DFT results

Ga3Co6Fe [P21/m]
functional: PBEsol
unit-cell parameter a: 6.920 Å
lattice constant b: 3.985 Å
c-axis lattice parameter: 8.470 Å
crystallographic density D_x: 9.154 g/cm3
average nearest-neighbor distance: 2.414 Å
lattice angle β of the conventional cell: 106.1 deg

In3As2Sb [P31m]
functional: r2SCAN
unit-cell parameter a: 7.646 Å
c-axis lattice parameter: 7.266 Å
crystallographic density D_x: 5.562 g/cm3
average nearest-neighbor distance: 2.674 Å

GaIn3S4Te2 [Cm], under 1.5 GPa pressure
functional: r2SCAN
unit-cell parameter a: 13.36 Å
lattice constant b: 3.974 Å
c-axis lattice parameter: 11.56 Å
crystallographic density D_x: 4.740 g/cm3
average nearest-neighbor distance: 2.457 Å
minimum first-shell distance around Te: 2.620 Å

SnGe3Si6 [I-4m2]
functional: r2SCAN
unit-cell parameter a: 3.968 Å
c-axis lattice parameter: 28.11 Å
crystallographic density D_x: 3.791 g/cm3
average nearest-neighbor distance: 2.410 Å

VRbSiO4 [Pna21]
functional: PBE+U
unit-cell parameter a: 9.060 Å
lattice constant b: 9.667 Å
c-axis lattice parameter: 5.555 Å

Al2LuYO6 [P-3m1]
functional: r2SCAN
unit-cell parameter a: 3.414 Å
c-axis lattice parameter: 11.44 Å
crystallographic density D_x: 5.954 g/cm3
average nearest-neighbor distance: 1.927 Å

Pb4GeS2Se3 [R-3m]
functional: HSE06
unit-cell parameter a: 4.223 Å
c-axis lattice parameter: 51.98 Å
crystallographic density D_x: 7.463 g/cm3
average nearest-neighbor distance: 2.957 Å
minimum first-shell distance around S: 2.981 Å
first-shell S bond distance (max.): 2.984 Å

PuGe [Pnma], +1% (100) biaxial strain
functional: PBEsol
unit-cell parameter a: 8.367 Å
lattice constant b: 4.022 Å
c-axis lattice parameter: 5.301 Å
crystallographic density D_x: 11.79 g/cm3
average nearest-neighbor distance: 2.792 Å
minimum first-shell distance around Pu: 2.950 Å

Tl2ScYSe4 [P-1], P2/m atomic arrangement
functional: r2SCAN
unit-cell parameter a: 4.068 Å
lattice constant b: 7.049 Å
c-axis lattice parameter: 8.074 Å
crystallographic density D_x: 6.435 g/cm3
average nearest-neighbor distance: 2.908 Å

In2CuAu3 [P3m1]
functional: PBEsol
unit-cell parameter a: 3.158 Å
c-axis lattice parameter: 12.58 Å
crystallographic density D_x: 13.51 g/cm3
average nearest-neighbor distance: 2.737 Å

NiTi2ZrSi4 [Pm], -2.4% (001) biaxial strain
functional: PBEsol
unit-cell parameter a: 4.814 Å
lattice constant b: 3.623 Å
c-axis lattice parameter: 6.951 Å
crystallographic density D_x: 4.953 g/cm3
average nearest-neighbor distance: 2.387 Å
minimum first-shell distance around Si: 2.209 Å

enargite-type Cu3PSe4
functional: r2SCAN
unit-cell parameter a: 7.674 Å
lattice constant b: 6.667 Å
c-axis lattice parameter: 6.376 Å
crystallographic density D_x: 5.471 g/cm3
average nearest-neighbor distance: 2.314 Å
minimum first-shell distance around P: 2.258 Å
observed: a = 7.697, b = 6.661, c = 6.381 Å (enargite, orthorhombic, powder XRD with Rietveld refinement, on the paper's own axes)

Zr2Ta2C3 [C2/m], at 1.5 GPa
functional: r2SCAN
unit-cell parameter a: 10.95 Å
lattice constant b: 3.252 Å
c-axis lattice parameter: 5.515 Å
crystallographic density D_x: 10.14 g/cm3
average nearest-neighbor distance: 2.199 Å
minimum first-shell distance around Zr: 2.294 Å

Fe17Y2 [R-3m]
functional: PBEsol
unit-cell parameter a: 8.216 Å
c-axis lattice parameter: 12.09 Å
crystallographic density D_x: 7.945 g/cm3
average nearest-neighbor distance: 2.418 Å
observed: a = 8.46, c = 12.41 Å (Th2Zn17 type); Fe17Y2 (Th2Ni17 type, P63/mmc): density 7.267 g/cm³ (X-ray density)

Ba2TaO4 [I4/mmm], +0.8% uniaxial strain along [001]
functional: r2SCAN
unit-cell parameter a: 4.089 Å
c-axis lattice parameter: 13.49 Å
crystallographic density D_x: 7.652 g/cm3
average nearest-neighbor distance: 2.229 Å
minimum first-shell distance around Ta: 2.026 Å
first-shell Ta bond distance (max.): 2.045 Å

Kr [Im-3m], under 1.5 GPa pressure
functional: HSE06+D3
unit-cell parameter a: 4.330 Å
crystallographic density D_x: 3.429 g/cm3
average nearest-neighbor distance: 3.750 Å
average distance from the Kr site to its 8 nearest neighbors: 3.750 Å
observed: Kr (solid, Fm-3m) at ambient pressure: density 3000 kg/m³ (solid at low temperature)

chalcopyrite CdGeP2 [I-42d], +4.5% biaxial strain in the (001) plane
functional: HSE06
unit-cell parameter a: 6.021 Å
c-axis lattice parameter: 10.25 Å
crystallographic density D_x: 4.416 g/cm3
average nearest-neighbor distance: 2.422 Å
minimum first-shell distance around Cd: 2.630 Å
first-shell Cd bond distance (max.): 2.630 Å
observed: unstrained CdGeP2 (chalcopyrite, I-42d): a = 5.741, c = 10.775 Å (298 K), density 4.48 g/cm³

Sn2Pb2S3Te [Pmm2]
functional: r2SCAN
unit-cell parameter a: 4.251 Å
lattice constant b: 6.069 Å
c-axis lattice parameter: 8.716 Å
crystallographic density D_x: 6.466 g/cm3
average nearest-neighbor distance: 2.874 Å
minimum first-shell distance around Sn: 2.768 Å

Zr4Mg5 [I4/mmm], -2% (110) biaxial strain
functional: r2SCAN
unit-cell parameter a: 9.820 Å
c-axis lattice parameter: 4.170 Å
crystallographic density D_x: 4.021 g/cm3
average nearest-neighbor distance: 3.051 Å
minimum first-shell distance around Zr: 3.029 Å
first-shell Zr bond distance (max.): 3.331 Å

MoWTaN3 [R3], uniaxially strained by -0.75% along [0001]
functional: r2SCAN
unit-cell parameter a: 4.980 Å
c-axis lattice parameter: 17.22 Å
crystallographic density D_x: 13.55 g/cm3
average nearest-neighbor distance: 2.183 Å
minimum first-shell distance around N: 2.177 Å
first-shell N bond distance (max.): 2.213 Å

CoZrGe [Pnma], uniaxially strained by +1% along [010]
functional: r2SCAN
unit-cell parameter a: 6.529 Å
lattice constant b: 3.963 Å
c-axis lattice parameter: 7.142 Å
crystallographic density D_x: 8.007 g/cm3
average nearest-neighbor distance: 2.508 Å
minimum first-shell distance around Zr: 2.736 Å

Y2Pt [Pnma], -2% biaxial strain in the (100) plane
functional: r2SCAN
unit-cell parameter a: 7.314 Å
lattice constant b: 4.695 Å
c-axis lattice parameter: 8.644 Å
crystallographic density D_x: 8.344 g/cm3
average nearest-neighbor distance: 2.850 Å
minimum first-shell distance around Y: 2.823 Å

TiSi3NbC5 [P3m1], uniaxially strained by -1% along [0001]
functional: r2SCAN
unit-cell parameter a: 3.191 Å
c-axis lattice parameter: 13.18 Å
crystallographic density D_x: 4.075 g/cm3
average nearest-neighbor distance: 1.923 Å
minimum first-shell distance around Nb: 2.015 Å
first-shell Nb bond distance (max.): 2.158 Å

Au2SnH8 [P-1], uniaxially strained by -0.8% along [100]
functional: r2SCAN+D3(BJ)
unit-cell parameter a: 4.552 Å
lattice constant b: 4.966 Å
c-axis lattice parameter: 6.116 Å
crystallographic density D_x: 7.090 g/cm3
average nearest-neighbor distance: 1.733 Å
minimum first-shell distance around Au: 1.700 Å